Computed values

AlGa2B3N6 (Cm), (010) surface, 12.9 Å film by DFT (r2SCAN) (remark: doubtful: the cells may differ in a second way, such as a distortion that only some of them made, so their differences needn't come from the stated change) → calculated smallest direct gap 2.127 eV
InGa5Se4S2 (Cm) by HSE06@PBE → calculated smallest direct gap 1.611 eV
WZ aluminum arsenide, (10-10) slab, 10.3 Å film by hybrid DFT (HSE06) → calculated smallest direct gap 2.388 eV [observed: bulk AlAs (zincblende, F-43m): smallest direct gap 3.03 eV (300 K, excitonic gap, high impurity content, photoluminescence)]
2H-aluminum nitride by PBE+D3(BJ) → calculated smallest direct gap 4.185 eV [observed: band gap 6.2 eV (wurtzite, 300 K, direct)]
LiAgCl2 (R-3m), (11-20) slab, 5.6 Å film by PBE0@PBE → calculated smallest direct gap 4.590 eV
Al6P4SbAs (Cm) by PBE0@PBE → calculated smallest direct gap 2.390 eV
β-potassium bismuth sulfide, (11-20) slab, 6.1 Å film by DFT (r2SCAN) → calculated smallest direct gap 0.988 eV [observed: bulk KBiS2 (alloy, Fm-3m): band gap 1.23 eV (diffuse reflectance)]
YTaO4 (I-4m2), (100) surface, 6.0 Å film by hybrid DFT (HSE06) → calculated smallest direct gap 3.233 eV [observed: bulk YTaO4 (C2/c): band gap 5.0 eV (transmittance)]
TiO2 (P3121), (10-11) surface, 3.9 Å film by hybrid DFT (HSE06) → calculated smallest direct gap 4.276 eV [observed: bulk TiO2 (anatase, I41/amd): smallest direct gap 3.5 eV]
In3PAs2 (P3m1) by hybrid DFT (HSE06) → calculated smallest direct gap 0.717 eV [observed: In3PAs2 (alloy, F-43m): band gap 0.7 eV (0 K, transmission edge and photoluminescence)]
magnesium telluride, thin film exposing the (10-10) face, about 12 Å thick, with S for the outermost Te by HSE06@PBE → calculated smallest direct gap 3.156 eV
rock-salt LiCl (Fm-3m), (001) surface, 10.1 Å film by HSEsol → calculated smallest direct gap 7.139 eV [observed: bulk LiCl (rock-salt, Fm-3m): band gap 9.5 eV (approximate)]